Simulation summary

Q: What does DFT (LDA) give for an In-for-Si substitution in V6SiC3 (P21/m) (1 out of 4)?
A: The density of states within about 0.4 eV of the Fermi level is 0.681 states/eV per atom.

Task: estimate the DFT (r2SCAN) result for a (110)-oriented Cd2OSe surface (Cmc21) (10.8 Å slab).
Answer: mean distance to the nearest neighbour 2.239 Å, distance between the film's outermost nuclei 10.04 Å and shortest distance between two atoms 2.032 Å

In experiments on BiOBr (P4/nmm), a = 3.929, c = 8.115 Å (powder XRD).
Q: What does r²SCAN+D3(BJ) give for PbFCl-type bismuth oxybromide?
A: The lattice constant a is 3.923 Å and the lattice constant c is 8.166 Å.

Task: estimate the DFT-PBEsol result for a (101)-oriented Cu4Ta5Ge4 surface (I4/m) (10.3 Å slab).
Answer: surface energy 2.39 J/m²

Task: estimate the DFT-PBEsol result for the (0001) surface of Fe2Ga3 (P-3m1) (14.6 Å film).
Answer: density of states within about 0.2 eV of the Fermi level 0.761 states/eV per atom, spin polarisation near the Fermi level -48.37 % and largest spin moment on one atom 2.059 μB

Task: estimate the r²SCAN+rVV10 result for Ti substituting for Ni in NiTa2O6 (P42/mnm) (1 in 4).
Answer: net spin moment of the cell 6 μB and largest spin moment on one atom 1.549 μB

Q: What does DFT (r2SCAN) give for Al3Ti4 (P63/m)?
A: The volume is 16.3 Å³ per atom.

Q: What does hybrid DFT (HSE06) give for a (110)-oriented ordered Mg0.5Zn0.5Hf0.5Zr0.5 surface (P4mm) (6.5 Å slab) (remark: doubtful: it includes the strain energy of another functional's geometry)?
A: The surface energy is 1.56 J/m².

Task: estimate the TPSS result for a neutral Ti-on-Al antisite defect in AlTiN2 (I-42d) (supercell of 32 atoms).
Answer: density of states within about 0.4 eV of the Fermi level 0.437 states/eV per atom

Task: estimate the DFT (r2SCAN) result for a Ta-for-Ca substitution in dicalcium aluminate (Ca2Al2O5) (Ima2) (1 out of 8).
Answer: net spin moment of the cell 1 μB and largest spin moment on one atom 0.412 μB

Q: What does HISS give for the (100) surface of LaAu2GaSi (P4/nmm) (6.5 Å film) (remark: doubtful: it includes the strain energy of another functional's geometry)?
A: The surface energy is 1.26 J/m².

Q: What does DFT (r2SCAN) give for a (11-20)-oriented GeSi8C surface (R3m) (7.4 Å slab)?
A: The work function is 5.11 eV.